First-principles data

- HfTiVN3 [P-3m1], P-3m1 order with 33% unlike pairs: r2SCAN+rVV10 density of states within about 0.4 eV of the Fermi level 0.523 states/eV per atom
- CuInO2 [R3m], pressure: 1.5 GPa: DFT-PBE density of states within about 0.2 eV of the Fermi level 0.390 states/eV per atom, mean Fermi velocity 1.863 10⁵ m/s
- Li2SrTa2Se7 [I4/mmm]: DFT-PBE volume 24 Å³/atom
- In4Al4NP7 [Cm]: GFN1-xTB (tight binding) shear modulus (Hill average) 29.04 GPa, Young's modulus (Hill average) 76.28 GPa, Poisson's ratio (Hill average) 0.314, Vickers hardness (empirical estimate) 4.385 GPa, longitudinal speed of sound in a polycrystal 5.402 km/s, transverse speed of sound in a polycrystal 2.816 km/s
- wurtzite GaAs [P63mc]: PBE+D3(BJ) bulk modulus 68 GPa; vs experiment: GaAs (F-43m): bulk modulus 74.8 GPa
- ordered Cd0.5Hg0.25Zn0.25S [P3m1], -1.6% (0001) biaxial strain: DFT-PBE mean electron effective mass 0.10 m_e
- rock-salt LaP [Fm-3m], on the lattice of LaSe: DFT-PBEsol (remark: doubtful) density of states within about 0.2 eV of the Fermi level 0.089 states/eV per atom
- ordered Ge0.5Si0.5O2 [C2], -1.2% (001) biaxial strain: DFT-PBE (remark: doubtful) hole mass (harmonic mean over directions) 3.616 m_e